a (001)-oriented CdIn2 surface (No. 12) (film thickness 7.6 Å) was studied in GGA-PBE, where its work function φ equals 4.01 eV.

Within GGA-PBE, ordered Cd0.6Hg0.2Mg0.1Zn0.1Se (No. 1) is found to have an average electron effective mass of 0.05 m₀.

The (001) surface of C54 TiSi2 (Fddd) (6.4 Å film) was studied in PET-OMat-S (machine-learned potential), where its surface energy equals 1.72 J m⁻².

A Sb_Zn center in ordered Mg0.5Cd0.25Zn0.25S (No. 121) (1-in-4 doping, with +1.2% equibiaxial strain parallel to (001)) was studied in LDA (remark: doubtful: the moment doesn't fit the electron count, so bands are partly filled on this k-mesh), where its total spin moment m_s of the cell equals 0.773 Bohr magnetons and its highest spin moment of any atom equals 0.358 Bohr magnetons.

Within revPBE+D3(BJ), the (110) surface plane of cadmium telluride (CdTe) (film thickness 11.7 Å) is found to have an electron affinity χ of 3.86 eV. When CdTe (cubic, F-43m) is measured, the electron affinity is 4.28 eV.

Within r²SCAN, the (001) surface of NaBiF6 (Fm-3m) (13.0 Å film) is found to have a surface energy of 0.11 J m⁻².

Within GGA-PBEsol, a Pb_Na center (site 1 of 2) in Na2H6SeSO10 (No. 1) (1-in-4 replacement) is found to have a total spin moment m_s of the cell of 1 Bohr magnetons and a highest spin moment of any atom of 0.216 Bohr magnetons.

K2MnS2 (No. 72) was studied in GGA-PBEsol, where its lattice parameter a equals 6.787 Å, its lattice parameter b equals 12.51 Å and its length of lattice vector c equals 6.174 Å. Measurements on it find a = 6.932, b = 12.636, c = 6.179 Å (diffraction, on the paper's own axes).

Within SevenNet-l3i5 (machine-learned potential), a neutral H vacancy (12-fold site) in Sr2H3I (P-3m1) (24-atom cell, from the pure elements) is found to have a ΔE_f of 0.34 eV.

MgZn3O4 (P3m1) was studied in GGA-PBEsol, where its lattice parameter a equals 3.251 Å, its length of lattice vector c equals 10.37 Å, its D_calc equals 4.978 g/cm³, its average nearest-neighbour interatomic distance equals 1.973 Å and its minimum nearest-neighbour distance equals 1.962 Å.

A sheet of SnPtS2Se2 (Pm) (2 layers) was studied in HSE (remark: doubtful), where its ionization potential equals 6.56 eV.

The (100) surface plane of silica (SiO2) (No. 141) (film thickness 7.1 Å) was studied in PBE0@PBE, where its electron affinity χ equals 2.02 eV. In the lab, SiO2 (phase not stated) shows an electron affinity of 0.9 eV.